Simulation summary

DFT-HSE06 predicts that N substituting for S (site 2 of 3) in Pb3SnS4 in Pmn21 (1 in 16) has a computed widest DOS gap near the Fermi level EF of 0.521 eV and a computed energy gap between occupied and unoccupied states of 0.000 eV.
DSH gives double perovskite MgLa₂GeO₆ a computed widest DOS gap near the Fermi level EF of 7.354 eV and a computed energy gap between occupied and unoccupied states of 7.354 eV.
DFT-HSE06 predicts that a free-standing 2D crystal of HfSnSSe₃ has a computed widest DOS gap near the Fermi level EF of 1.380 eV and a computed energy gap between occupied and unoccupied states of 1.380 eV.
DFT-HSE06 gives tin incorporated on the aluminum sublattice (Sn_Al) (site 1 of 2) in Ga₂AlP₃ (gallium aluminum phosphide) in Pm, No. 6 (1 in every 4 substituted) a computed widest DOS gap near the Fermi level EF of 1.878 eV and a computed energy gap between occupied and unoccupied states of 0.000 eV.
DFT-HSE06 gives Ga₆NP₅ in P3m1, No. 156 a computed widest DOS gap near the Fermi level EF of 0.360 eV and a computed energy gap between occupied and unoccupied states of 0.360 eV.
r²SCAN+D3(BJ)-ATM gives antimony incorporated on the phosphorus sublattice (Sb_P) in Ga₃NP₂ in Imm2, No. 44 (1 in every 10 substituted) a computed widest DOS gap near the Fermi level EF of 0.402 eV and a computed energy gap between occupied and unoccupied states of 0.402 eV.
DFT-HSE06 gives selenium incorporated on the oxygen sublattice (Se_O) in SrBi₂O₆ (strontium bismuth oxide) in P3̄1m, No. 162 (1 in every 18 substituted) a computed widest DOS gap near the Fermi level EF of 1.613 eV and a computed energy gap between occupied and unoccupied states of 1.613 eV. Experimentally, undoped SrBi2O6 (P-31m) has an optical gap of 1.93 eV (diffuse reflectance).
r²SCANh gives a neutral Si-on-Ge antisite (site 3 of 6) in Ge3Si in R3m (72-atom cell) a computed widest DOS gap near the Fermi level EF of 1.237 eV and a computed energy gap between occupied and unoccupied states of 1.237 eV.
DFT (LDA) gives lead incorporated on the silicon sublattice (Pb_Si) in CdSiP₂ chalcopyrite (1 in every 8 substituted) a computed widest DOS gap near the Fermi level EF of 1.238 eV and a computed energy gap between occupied and unoccupied states of 1.238 eV. When undoped CdSiP2 (I-42d) is measured, the band gap is 2.2 eV.
r²SCAN0 predicts that a neutral silicon antisite on the carbon site (Si_C) (next to 1 Si and 3 Ti) in TiSi₂C₃ in P3m1, No. 156 (calculated in a cell of 54 atoms) has a computed widest DOS gap near the Fermi level EF of 2.358 eV and a computed energy gap between occupied and unoccupied states of 2.358 eV.
HSEsol gives the neutral copper interstitial (Cuᵢ) in CsMnO₆At in P312, No. 149 (calculated in a cell of 27 atoms) a computed widest DOS gap near the Fermi level EF of 1.209 eV, a computed energy gap between occupied and unoccupied states of 0.000 eV, a total spin moment per cell of 8 μ_B and a max. atomic spin moment ms of 2.870 μ_B.
DFT-HSE06 gives a neutral nitrogen monovacancy (V_N) in LiTiNO in Pmmn, No. 59 (calculated in a cell of 32 atoms) a computed widest DOS gap near the Fermi level EF of 1.424 eV and a computed energy gap between occupied and unoccupied states of 0.000 eV.
r²SCAN+D3(BJ) gives mercury incorporated on the cadmium sublattice (Hg_Cd) (site 1 of 3) in Cd₆S₅Se in P4̄m2, No. 115 (1 in every 12 substituted) a computed widest DOS gap near the Fermi level EF of 1.212 eV and a computed energy gap between occupied and unoccupied states of 1.212 eV.
DFT-HSE06 predicts that a neutral C-on-S antisite in Y2CS in R-3m (28-atom cell) has a computed widest DOS gap near the Fermi level EF of 0.204 eV and a computed energy gap between occupied and unoccupied states of 0.000 eV.
MS-PBEl gives a neutral P vacancy (next to 2 Al and 2 In) in InAlP2 in Aem2 (32-atom cell) a computed widest DOS gap near the Fermi level EF of 0.759 eV and a computed energy gap between occupied and unoccupied states of 0.000 eV. Experimentally, In0.5Al0.5P (zincblende random alloy, F-43m) has a smallest direct gap of 2.6 eV (film, low-temperature optical absorption).
DFT-HSE06 gives a neutral indium monovacancy (V_In) (site 1 of 2) in In₃Ga₂AlSb₆ (indium gallium aluminum antimonide) in P2, No. 3 (calculated in a cell of 24 atoms) a computed widest DOS gap near the Fermi level EF of 0.317 eV and a computed energy gap between occupied and unoccupied states of 0.000 eV.
DFT-r2SCAN predicts that a neutral gallium antisite on the aluminum site (Ga_Al) (site 1 of 2) in InGa₂Al₃P₆ (indium gallium aluminum phosphide) in P4̄m2, No. 115 (calculated in a cell of 24 atoms) has a computed widest DOS gap near the Fermi level EF of 1.886 eV and a computed energy gap between occupied and unoccupied states of 1.886 eV.
HSEsol predicts that a neutral aluminum monovacancy (V_Al) (site 1 of 2) in Sc₂GaAl₂N₅ (scandium gallium aluminum nitride) in R3m, No. 160 (calculated in a cell of 40 atoms) has a computed widest DOS gap near the Fermi level EF of 0.897 eV and a computed energy gap between occupied and unoccupied states of 0.000 eV.
rSCAN predicts that antimony incorporated on the arsenic sublattice (Sb_As) in IrAsTe in P2₁3, No. 198 (1 in every 8 substituted) has a computed widest DOS gap near the Fermi level EF of 1.044 eV and a computed energy gap between occupied and unoccupied states of 1.044 eV.
DFT-r2SCAN predicts that a neutral scandium monovacancy (V_Sc) (site 2 of 3) in Sc₆InAlN₈ (scandium indium aluminum nitride) in P4̄2m, No. 111 (calculated in a cell of 32 atoms) (remark: doubtful: two programs disagree under PBEsol) has a computed widest DOS gap near the Fermi level EF of 1.045 eV.
r²SCAN+D3(BJ)-ATM predicts that NaSeAsS in Cc, No. 9 has a computed widest DOS gap near the Fermi level EF of 1.361 eV and a computed energy gap between occupied and unoccupied states of 1.361 eV.
DFT-HSE06 predicts that a neutral P vacancy (site 4 of 8) in In3Ga2Al3P8 in Pm (32-atom cell) (remark: doubtful) has a computed widest DOS gap near the Fermi level EF of 0.894 eV, a total spin moment per cell of 0.000 μ_B and a max. atomic spin moment ms of 0.000 μ_B.
HSE06+D3(BJ) predicts that a neutral antimony antisite on the sulfur site (Sb_S) (6-fold site) in InSbSTe₂ in P1, No. 1 (calculated in a cell of 30 atoms) has a computed widest DOS gap near the Fermi level EF of 0.332 eV and a computed energy gap between occupied and unoccupied states of 0.000 eV.
DFT-HSE06 gives CdAl₄P₄Se in R3m, No. 160 a computed widest DOS gap near the Fermi level EF of 2.265 eV and a computed energy gap between occupied and unoccupied states of 2.265 eV.
DFT-PBEsol predicts that bismuth incorporated on the cadmium sublattice (Bi_Cd) (site 2 of 2) in BeCd₃O₄ (beryllium cadmium oxide) in Pmn2₁, No. 31 (1 in every 12 substituted) has a computed widest DOS gap near the Fermi level EF of 0.948 eV and a computed energy gap between occupied and unoccupied states of 0.000 eV.
DFT-r2SCAN gives a neutral S interstitial in Al2SSe2 in Imm2 (45-atom cell) a computed widest DOS gap near the Fermi level EF of 2.699 eV and a computed energy gap between occupied and unoccupied states of 2.699 eV.
HISS gives Ba₂SeTe in Pmmn, No. 59 a computed widest DOS gap near the Fermi level EF of 2.634 eV and a computed energy gap between occupied and unoccupied states of 2.634 eV.
HSE06+D3(BJ) predicts that Sb₄STe₅ in Pm, No. 6 has a computed widest DOS gap near the Fermi level EF of 0.346 eV and a computed energy gap between occupied and unoccupied states of 0.346 eV.
DD-r²SCANH predicts that a neutral Se-on-W antisite (site 2 of 2) in W2CrS4Se2 in P3m1 (36-atom cell) (remark: doubtful: a hybrid seldom loses a moment, so this one has probably kept a false state from its start) has a computed widest DOS gap near the Fermi level EF of 0.624 eV, a computed energy gap between occupied and unoccupied states of 0.624 eV, a total spin moment per cell of 0.000 μ_B and a max. atomic spin moment ms of 2.441 μ_B.
BEEF-vdW predicts that magnesium incorporated on the germanium sublattice (Mg_Ge) in GeBi₂Te₄ in R3̄m, No. 166 (1 in every 4 substituted) has a computed widest DOS gap near the Fermi level EF of 0.951 eV and a computed energy gap between occupied and unoccupied states of 0.951 eV. When undoped GeBi2Te4 (R-3m) is measured, the band gap is 0.18 eV.
HLE17 predicts that Lu substituting for Ba in cubic BaF2 in Fm-3m (1 in 8) has a computed widest DOS gap near the Fermi level EF of 6.749 eV and a computed energy gap between occupied and unoccupied states of 1.401 eV. When undoped BaF2 (Fm-3m) is measured, the band gap is 10.59 eV.
DFT-HSE06 gives a neutral tellurium monovacancy (V_Te) (site 6 of 8) in Be₄CdZn₃Te₈ (beryllium cadmium zinc telluride) in P3m1, No. 156 (calculated in a cell of 48 atoms) a computed widest DOS gap near the Fermi level EF of 1.971 eV and a computed energy gap between occupied and unoccupied states of 1.971 eV.